Computed values

formula & space group & case & functional & remark & volume per atom [A^3/atom] & experiment \\
\hline
AgBi2F8 & C2/m & at 5 GPa & PET-MAD-S 1.6 (machine-learned potential) & - & 12 & - \\
CS2 & P42/mnm & at a pressure of 1 GPa & LDA & - & 21 & - \\
Cu2AuTe6 & P-31m & - & HISS+SOC & - & 24 & - \\
Hf2O & P-3m1 & - & SevenNet-l3i5 (machine-learned potential) & - & 15 & - \\
HfTi3CrC5 & R3m & - & PBEsol & - & 10 & - \\
Ag5Cu3 & I4mm & uniaxial strain ∥ [100]: -2% & HSE06 & - & 16 & - \\
ZrTi3Ge2 & Fmm2 & uniaxial strain ∥ [100]: +1.6% & PBEsol & - & 17 & - \\
AgSbS16F6 & C2/c & at a pressure of 1 GPa & r2SCAN+D3(BJ)-ATM & - & 20 & AgSbS16F6 (C2/c) at ambient pressure: volume 21.92 Å³/atom (diffraction) \\
Mo3Au & Pm-3n & - & r2SCAN & - & 16 & - \\
Ga3B3As4Sb2 & P3m1 & under biaxial strain of -1.2% in the (0001) plane & GAM & - & 20 & - \\
Li3N & P6/mmm & +1% biaxial strain in the (0001) plane & r2SCAN & - & 11 & unstrained Li3N (P6/mmm): volume 11.36 Å³/atom (diffraction) \\
Cs2Ag2NiPdSe4 & Pmm2 & - & PBEsol & - & 27 & - \\
ScHf3C2Te2 & P-3m1 & ordering with P-3m1 symmetry, 0% of pairs unlike & PBEsol & - & 17 & - \\
Mn3NP & Cmcm & antiferromagnetic order between adjacent (100) planes & r2SCAN & - & 12 & - \\
SiGe & P-6m2 & - & optB88-vdW & - & 22 & - \\
Hf5Cr & Cmmm & - & SevenNet-0 (machine-learned potential) & doubtful: it relaxed to a cell whose proportions differ from the given one's by over 8% & 20 & - \\